compound	space group	case	method	remark	result	lab value
Zr3HfCN3	Pmmm	substitutional Ti impurity at the Hf site (Ti_Hf), 1 out of 4	PET-OMat-S (machine-learned potential)	-	substitution energy E_sub 0.6 eV	-
Al3In2P5	Imm2	-	PBEsol	-	computed minimum direct band gap 1.163 eV	-
Al2NP	R-3m	-	PET-OMat-S (machine-learned potential)	-	C44 89.95 GPa; Poisson's ratio (Hill) 0.337; isotropic aggregate V_P 7.987 km/s; S-wave velocity of the polycrystalline material 3.961 km/s; Debye temperature (elastic) 578.2 K	-
TlYS2	R-3m	neutral S vacancy, 28-atom cell	PBEsol	-	computed widest gap in the density of states around E_F 0.866 eV; computed E_gap (HOMO-LUMO) 0.504 eV	-
In2Si2O7	C2/m	-	PBE	-	volume per atom 12 A^3/atom	volume 11.89 Å³/atom (300 K, diffraction)
BiTeCl	P6_3mc	-	SevenNet-0+D3(BJ) (machine-learned potential)	-	volume per atom 32 A^3/atom	-
PdBi	P6_3/mmc	neutral Pd vacancy (V_Pd), Pd-rich environment, 32 atoms per supercell	PBE	doubtful	formation energy E_f 0.7 eV	-
ScInCu2O4(11-20)	P-3m1	6.5 Å thick layer	LDA	doubtful: it includes the strain energy of another functional's geometry	surface formation energy 1.2 J/m2	-
Nb2NaO5	Cmmm	-	PBEsol	-	density of states within about 0.4 eV of the Fermi energy 0.191 states/eV per atom	-
CuTe2Br(010)	P2_1/c	12.0 Å thick layer	PBE	-	⟨d_NN⟩ 2.508 angstrom; z_max − z_min of the slab's atomic positions 11.50 angstrom; shortest interatomic distance 2.374 angstrom	-
NiSrO2(001)	Cmcm	7.4 Å thick layer	r2SCAN	-	EA 2.6 eV	-
TiZrHfN3	P3m1	substitutional Bi impurity at the Hf site (Bi_Hf), 1 out of 4	PBE	doubtful: it includes the strain energy of another functional's geometry	substitution energy E_sub 7.4 eV	-
Mo3WS8	Cm	2D form, 2L	HSE06@PBE	-	computed VBM–CBM gap 1.7 eV	-
t-Te(10-11)	-	9.5 Å thick layer	PBE	-	surface formation energy 0.2 J/m2	-
HfGeSi2O8	Pmmm	-	PBEsol	-	m_e* 0.41 m0	-
SiC	C2/m	-	r2SCAN	-	cell parameter a 10.14 angstrom; b-axis lattice constant 3.095 angstrom; c-axis lattice parameter 5.589 angstrom	-
MgZnO2	P4/mmm	under +3% of biaxial strain in the (001) plane	PBE	-	cell parameter a 3.131 angstrom; c-axis lattice parameter 4.182 angstrom	-
SiZrO4	I-4m2	Ti substituting for Zr, under -3.6% of biaxial strain in the (001) plane (on the ordered crystal's own axes), 1 in 5	vdW-DF-C09	doubtful: it includes the strain energy of another functional's geometry	substitution energy E_sub 0.1 eV	-
CoAl3	P4/mmm	neutral Co vacancy, 32-atom cell, Co-rich	SCAN	doubtful: it includes the strain energy of another functional's geometry	formation energy E_f 1.6 eV	-
pyrite IrO2(110)	-	3.4 Å thick layer	MACE-MPA-0 (machine-learned potential)	-	surface formation energy 1.5 J/m2	-
alpha-quartz GeO2	P3221	(0001) surface, 9.5 Å film	RPBE	-	IP 8.0 eV	-
TiS	P-6m2	-	r2SCAN	doubtful: it includes the strain energy of another functional's geometry	formation energy -1.6 eV per atom	TiS (hexagonal, P63/mmc): formation enthalpy -269 kJ/mol (298 K)
willemite-II Si3N4	I-43d	substitutional C impurity at the N site (C_N), 1 out of 16	rSCAN	doubtful	total spin moment per cell 1 Bohr magnetons	-
Mg5S3Te2(100)	I-4m2	6.4 Å thick layer	SevenNet-l3i5 (machine-learned potential)	-	surface formation energy 0.4 J/m2	-
Sc3Y2N5	C2/m	-	MACE-MPA-0 (machine-learned potential)	-	volume per atom 13 A^3/atom	-
SnGe	R-3m	substitutional Ga impurity at the Sn site (Ga_Sn), 1 out of 14	optB88-vdW	doubtful: it includes the strain energy of another functional's geometry	substitution energy E_sub 0.0 eV	-
W3MoSSe7	P3m1	Ta substituting for W (site 3 of 3), 1 in 9	PET-OMat-S (machine-learned potential)	doubtful: it includes the strain energy of another functional's geometry	substitution energy E_sub -0.7 eV	-
ZnCdO2	P4/mmm	(110) surface, 11.5 Å film	r2SCAN	-	computed VBM–CBM gap 0.2 eV	-
Al4Ag(100)	C2/m	8.2 Å thick layer	LDA	-	density of states within about 0.2 eV of the Fermi energy 0.316 states/eV per atom	-
orthorhombic MgSiN2	-	-	PBEsol	-	volume per atom 11 A^3/atom	-
Ti5NiBPb2	Amm2	-	PBEsol	-	ρ 8.171 g/cc; ⟨d_NN⟩ 2.450 angstrom; cell parameter a 3.435 angstrom; b-axis lattice constant 12.03 angstrom; c-axis lattice parameter 7.112 angstrom; average distance from Pb to its 9 nearest neighbors 2.860 angstrom	-
Hf2CN(110)	P4/mmm	6.8 Å thick layer	PBEsol	-	density of states within about 0.2 eV of the Fermi energy 0.261 states/eV per atom	-